Calculated properties

Compound & Symmetry & System & Theory & Remark & Calculated smallest direct gap [eV] & experiment \\
\hline
In$_2$NAs & P3m1, #156 & (11$\bar{2}$0) surface plane, film thickness 5.8 Å & PBE+D4 & - & 0.642 & - \\
InP & - & (110)-oriented film, with a thickness of about 8 Å & hybrid DFT (HSE06) & - & 1.930 & - \\
SnCdTe$_2$ & R$\bar{3}$m, #166 & (11$\bar{2}$0) surface plane, film thickness 8.9 Å & DFT (PBE) & - & 0.937 & - \\
Pb$_4$SnTe$_5$ & R$\bar{3}$m, #166 & (11$\bar{2}$0) surface plane, film thickness 4.5 Å & hybrid DFT (HSE06) & - & 1.574 & Pb0.8Sn0.2Te (alloy, Fm-3m): band gap = 0.21 eV (300 K, p-type, near-surface region, from extrapolation of capacitance curve, electrolyte capacitance-voltage) \\
KSb & P2$_1$/c, #14 & (010) surface plane, film thickness 10.6 Å & PBE+D3 & doubtful: the gap is so narrow that the bands may be crossed or inverted & 0.101 & bulk KSb (P21/c): band gap = 0.9 eV \\
α-GeSe & Pnma, #62 & freestanding sheet, 2-layer-thick film & HSE06@PBE & - & 1.558 & GeSe (Pnma): smallest direct gap = 1.52 eV (nanostructure, 4 layers, diffuse reflectance) \\
W$_3$S$_5$Se & Cm, #8 & - & GLLB-SC & - & 2.183 & - \\
InGaP$_2$ & P3m1, #156 & (11$\bar{2}$0) surface plane, film thickness 4.0 Å & HSE06@PBE & - & 2.639 & bulk InGaP2 (alloy, F-43m): band gap = 1.9 eV (295 K) \\